DFT results

Compound & Symmetry & Theory & Remark & Formation energy from the elements [eV atom⁻¹] & experimental value \\
\hline
tetragonal K$_2$PF$_5$ & I4mm & r2SCAN & - & -2.69 & - \\
tetragonal zinc aluminum selenide & I$\bar{4}$2m & MS2 & doubtful: it includes the strain energy of another functional's geometry & -0.88 & - \\
MgHgZn3S5 & R3m & PBEsol+D3 & doubtful: it includes the strain energy of another functional's geometry & -0.85 & - \\
tetragonal Cs$_4$Na$_4$PoTe$_3$ & I4mm & SCAN+rVV10 & doubtful: it includes the strain energy of another functional's geometry & -1.14 & - \\
tetragonal Sr$_2$PtZn & P4/mmm & LDA & - & -0.44 & - \\
Pt3Pd3Ag3AlIn2 & Cmm2 & PET-OMat-S (machine-learned potential) & - & -0.38 & - \\
monoclinic Ba$_2$Ca$_2$Au$_4$AsP$_3$ & Cm & HSE06 & - & -0.97 & - \\
hexagonal CaAuSi$_2$ & P6$_3$/mmc & SOGGA & - & -0.36 & - \\
lautite (CuAsS) & Pnma & PET-OMAD-S (machine-learned potential) & - & -0.19 & formation enthalpy = -64.3 kJ/mol (at 298 K, by electromotive force measurements) \\
tetragonal Fe$_6$SnSi & P4/mmm & r2SCAN & doubtful: it relaxed to a cell whose proportions differ from the given one's by over 8% & -0.03 & - \\
rhombohedral ZnLaPtAu & R3m & LDA & doubtful: it includes the strain energy of another functional's geometry & -0.73 & - \\
Fe10SiGe & C2/m & SevenNet-l3i5 (machine-learned potential) & - & -0.21 & - \\